## orthorhombic MgGeN$_{2}$ (Pna2$_{1}$), As$_\text{Mg}$, 12.5% As-doped
r2SCAN meta-GGA results
total spin moment m$_{s}$ of the cell: 1 Bohr magnetons
highest spin magnetic moment among all atomic sites: 0.235 Bohr magnetons

## HgCdMg$_{2}$Se$_{4}$ (Cm)
PET-OMat-S (machine-learned potential) results
volume: 28.6 Å³/atom

## Hf3Pt2NiAl3 (P-62m), (10-10) surface, 6.1 Å film
DFT (PBEsol) results
remark: doubtful
density of states N(E) averaged over approximately E$_{F}$ ± 0.2 eV: 0.866 states/eV per atom

## AlZnBaSi$_{2}$(100) slab (I-4m2), d$_{slab}$ = 4.4 Å
DFT (PBEsol) results
density of states N(E) averaged over approximately E$_{F}$ ± 0.2 eV: 0.756 states/eV per atom

## monoclinic wolframite NbScO$_{4}$(110) slab, d$_{slab}$ = 7.3 Å
GAM results
ionization potential (IP): 6.66 eV

## PtBa(11-20) slab (P6$_{3}$/mmc), d$_{slab}$ = 5.0 Å
SCAN results
surface formation energy: 0.57 J/m²

## In3Ga3PSb5 (Pmm2), neutral P-on-Sb antisite (site 1 of 3), 24-atom cell
DFT (PBEsol) results
density of states N(E) averaged over approximately E$_{F}$ ± 0.4 eV: 0.069 states/eV per atom

## V$_{2}$Nb$_{3}$CN$_{4}$ (P3m1), v$_\text{N}^{0}$ (site 2 of 4), 40 atoms/cell
v2-sregTM results
density of states N(E) averaged over approximately E$_{F}$ ± 0.4 eV: 0.415 states/eV per atom

## Ti$_{5}$Ge (C2/m), Sc$_\text{Ti}$ (site 1 of 3), 1-in-30 replacement
r2SCAN meta-GGA results
substitution energy: 0.17 eV

## AlGa$_{6}$Sb$_{7}$ (Imm2), In$_\text{Ga}$ (site 2 of 3), 1-in-12 replacement
r2SCAN meta-GGA results
unit-cell parameter a: 4.367 Å
unit-cell parameter b: 30.52 Å
c: 6.164 Å
⟨d⟩ from the doped site to its 4 NNs: 2.796 Å
atomic volume change ΔΩ/Ω$_{0}$: 1.475 %

## Cu$_{3}$AgRu$_{2}$(010) slab (Amm2), d$_{slab}$ = 5.0 Å
HSE06 hybrid DFT results
density of states N(E) averaged over approximately E$_{F}$ ± 0.2 eV: 0.505 states/eV per atom

## trirutile Bi$_{2}$MgO$_{6}$, Re$_\text{Bi}$, 1-in-8 replacement
HSE06 hybrid DFT results
remark: doubtful
total spin moment m$_{s}$ of the cell: 0.250 Bohr magnetons
highest spin magnetic moment among all atomic sites: 0.103 Bohr magnetons

## Co3GaAl2 (P4/mmm)
r2SCAN meta-GGA results
remark: doubtful: it includes the strain energy of another functional's geometry
E$_{f}$: -0.42 eV atom⁻¹

## Nb2S (P4/nmm), (100) surface, 8.3 Å film
r2SCAN meta-GGA results
density of states N(E) averaged over approximately E$_{F}$ ± 0.2 eV: 0.605 states/eV per atom

## tetragonal BiOBr, V$_\text{O}^{0}$, 24-atom cell, chemical potentials of the pure elements
SevenNet-0+D3(BJ) (machine-learned potential) results
remark: doubtful
energy of formation: 4.14 eV

## BaAu3Si (R3m), (11-20) surface, 10.1 Å film
DFT (PBEsol) results
remark: doubtful: the cells may differ in a second way, such as a distortion that only some of them made, so their differences needn't come from the stated change
work function φ: 3.96 eV

## MgHgS2 (Cm), (010) surface, 7.6 Å film
WC results
theoretical direct gap E$_{g}$,dir: 1.882 eV

## AgPt$_{3}$La$_{2}$Si$_{4}$ (P-4m2)
r2SCAN meta-GGA results
unit-cell parameter a: 4.314 Å
c: 10.00 Å

## Ca2La2InSnGe4 (P2/m)
WC results
theoretical band-gap energy: 0.00 eV

## ZnMg$_{3}$Hg$_{2}$Be$_{6}$Te$_{12}$ (Cm)
HSE06 hybrid DFT results
volume: 27.6 Å³/atom

## MoP$_{2}$(100) slab (Cmc2$_{1}$), d$_{slab}$ = 4.7 Å
HISS results
theoretical band-gap energy: 0.00 eV
experiment: bulk MoP2 (orthorhombic Cmc21): band gap 0 eV (metallic, no gap)

## MgBaF$_{4}$(010) slab (Cmc2$_{1}$), d$_{slab}$ = 7.3 Å
r2SCAN meta-GGA results
surface formation energy: 0.36 J/m²

## Cd2Zn3S4Se (I-4m2)
MACE-MPA-0 (machine-learned potential) results
softest optical mode frequency at q = 0 (negative if unstable): 45.00 cm-1

## Al$_{3}$InAs$_{4}$(11-20) slab (P3m1), d$_{slab}$ = 6.1 Å
DFT-LDA results
theoretical direct gap E$_{g}$,dir: 1.035 eV

## Ga$_{2}$Te$_{5}$ (I4/m), vanadium replacing Ga, 1-in-8 replacement
HSE06 hybrid DFT results
unit-cell parameter a: 8.124 Å
c: 6.929 Å
⟨d⟩ from the doped site to its 4 NNs: 2.675 Å
atomic volume change ΔΩ/Ω$_{0}$: 0.157 %

## Co$_{2}$SrSb$_{2}$(100) slab (I4/mmm), d$_{slab}$ = 8.6 Å
r2SCAN meta-GGA results
mean NN distance: 2.632 Å
separation of the film's two opposite outermost atomic planes: 7.930 Å
separation of the closest pair of atoms: 2.491 Å

## AlAu (I4/mcm), Si$_\text{Al}$, 1-in-16 replacement
PET-OMat-S (machine-learned potential) results
substitution energy: 0.67 eV

## CaGe$_{2}$O$_{5}$ (Pbam)
LAK results
remark: doubtful: it includes the strain energy of another functional's geometry
E$_{f}$: -2.33 eV atom⁻¹

## SnGaMg$_{6}$ (P4/mmm), As$_\text{Sn}$, 1-in-8 replacement
DFT (PBEsol) results
density of states N(E) averaged over approximately E$_{F}$ ± 0.4 eV: 0.368 states/eV per atom

## Pd$_{5}$Se$_{2}$(001) slab (C2/c), d$_{slab}$ = 8.2 Å
r2SCAN+SOC results
work function φ: 4.90 eV

## Ta3MoAs3P (Cm), (010) surface, 8.4 Å film
r2SCAN+SOC results
work function φ: 4.81 eV

## ZnCdI$_{4}$ (P-4m2), V$_\text{Zn}^{0}$, 24-atom cell, chemical potentials of the pure elements
rVV10 results
energy of formation: 2.95 eV